Computed values

| formula | symmetry | case | method | remark | result | experiment |
|---|---|---|---|---|---|---|
| Sr4VSb3O14 | Pmc2_1, no. 26 | - | r²SCAN+U | - | formation energy -2.5 eV/atom | - |
| AgBiCl6 | R-3, no. 148 | - | r²SCAN+rVV10 | - | magnetic moment 0.0 μ_B/atom | - |
| NaLaNiRuO6 | C2/c | - | r²SCAN+U | - | V/N 12 A^3/atom | - |
| BaMnCuAs2 | Cccm, no. 66 | - | r2SCAN | the magnetic order is undecided | largest atom-resolved magnetic moment 3.72 μ_B; volume magnetization μ_0M 0.00 T; abs((N_↑ − N_↓)/(N_↑ + N_↓)) at E_F 0.0 %; ferromagnetic stabilization energy relative to the lowest competing magnetic order -1 meV per magnetic atom | - |
| Cs7SbTe | F-43m, no. 216 | - | r²SCAN+rVV10 | - | V/N 96 A^3/atom | - |
| cubic spinel CuCr2O4 | - | - | PBE | - | V/N 10 A^3/atom | CuCr2O4 (I41/amd): volume 10.13 Å³/atom (295 K, diffraction) |
| Co6Fe3Ge3O16 | P1, no. 1 | - | r2SCAN | - | calculated E_g^dir 0.52 eV | - |
| BN | R3m | - | HSE06 | - | calculated band gap E_g 6.9 eV | BN (phase not stated): band gap 6.0 eV (indirect) |
| NaNbO2F2 | P21/c | - | r2SCAN | - | theoretical density 3.88 g/cm3; signed distance to the hull of all other phases (positive above) -28 meV atom⁻¹; atomisation energy per atom 5.58 eV/atom | - |
| CoFeO(PO4) | C2/c, no. 15 | - | r2SCAN | - | theoretical density 4.28 g/cm3; signed distance to the hull of all other phases (positive above) 9 meV atom⁻¹; atomisation energy per atom 5.29 eV/atom | - |
| Si2B11O10S7 | P-3, no. 147 | - | r2SCAN | - | magnetic moment 0.0 μ_B/atom | - |
| Ca3Ni9Zn4In2 | Cmmm | - | r2SCAN | - | V/N 16 A^3/atom | - |
| LaPt2Sn2 | P2_1/m, no. 11 | - | r2SCAN | - | magnetic moment 0.0 μ_B/atom | - |
| CsBr3 | Pnma | - | G0W0 with the Bethe-Salpeter equation (from r²SCAN) | estimated for the indirect exciton, with the direct one at 2.65 eV | calculated optical gap E_opt from G_0W_0 plus the Bethe-Salpeter equation 2.54 eV | - |
| SiS2 | Fdd2, no. 43 | - | PBE | - | V/N 27 A^3/atom | SiS2 (I-42d): volume 21.34 Å³/atom (diffraction) |
| BaCrF6 | R-3m, no. 166 | - | r²SCAN+rVV10 | - | calculated band gap E_g 0.7 eV | - |
| LaPdAsO6 | P312 | - | r²SCAN+rVV10 | - | magnetic moment 0.0 μ_B/atom | - |
| Rb2Cu4TeS3 | P4/mmm, no. 123 | - | r2SCAN | - | V/N 22 A^3/atom | - |
| Li2PbO3 | C2/c, no. 15 | - | PBE | - | theoretical density 6.68 g/cm3; signed distance to the hull of all other phases (positive above) -14 meV atom⁻¹; atomisation energy per atom 4.00 eV/atom | - |
| BeCO3 | Pma2, no. 28 | - | r2SCAN | - | formation energy -2.1 eV/atom | BeCO3 (phase not stated): formation enthalpy -234.6 kcal/mol (298 K) |
| C40 CrSi2 | P6_222, no. 180 | - | HSE06 | - | calculated band gap E_g 1.4 eV | band gap 0.3 eV (300 K) |
| TlLaSe2 | Fm-3m, no. 225 | - | HSEsol | - | formation energy -1.4 eV/atom | - |
| CsMn2Sb2 | Pmmn, no. 59 | - | r2SCAN | - | V/N 32 A^3/atom | - |
| BaS3 | P-42_1m, no. 113 | - | r²SCAN+rVV10 | - | V/N 25 A^3/atom | BaS3 (P21212): volume 24.16 Å³/atom (diffraction) |
| K2Se2 | P-62m, no. 189 | - | HSEsol | - | calculated band gap E_g 1.5 eV | - |
| SrSc2ThO6 | Pmc2_1, no. 26 | temperature: 2400 | PET-MAD, by classical dynamics at 300 K | - | linear expansion coefficient α at room temperature from uMLIP molecular dynamics 10.4 ppm/K | - |
| BaB2O4 | Aea2, no. 41 | - | HSE06 | - | calculated E_g^dir 6.55 eV | - |
| Mg3Au | P2_13, no. 198 | - | r2SCAN | - | formation energy -0.3 eV/atom | - |
| LiLaSiO4 | P2_1/c, no. 14 | - | r2SCAN | - | theoretical density 4.56 g/cm3; signed distance to the hull of all other phases (positive above) 6 meV atom⁻¹; atomisation energy per atom 6.30 eV/atom | - |
| Al3PSe3 | Cm | - | a fit to the RPA's screening (on r²SCAN's bands) | - | reciprocal screening length 1.19 Å⁻¹ | - |
| Mg3Nb6O11 | P-3m1, no. 164 | - | r2SCAN | - | magnetic moment 0.0 μ_B/atom | - |
| Co2MnS4 | Imma, no. 74 | - | PBE | - | magnetic moment 0.2 μ_B/atom | - |